DFT results

NbZrCN (P4/mmm) (+3.6% biaxial strain parallel to (001)) was studied in GGA-PBEsol, where its volume equals 12.1 Å³ per atom.
Within SevenNet-0 (machine-learned potential), ThHf2O6 (P-31m) is found to have a volume of 14.2 Å³ per atom.
Within GGA-PBE, cubic barium chloride is found to have a volume of 33.7 Å³ per atom. In the lab, it shows a volume of 32.95 Å³/atom (diffraction).
Within MACE-MPA-0 (machine-learned potential), LaPd2Sb2 (P4/nmm) (-0.5% biaxial strain in the (100) plane) is found to have a volume of 23.2 Å³ per atom.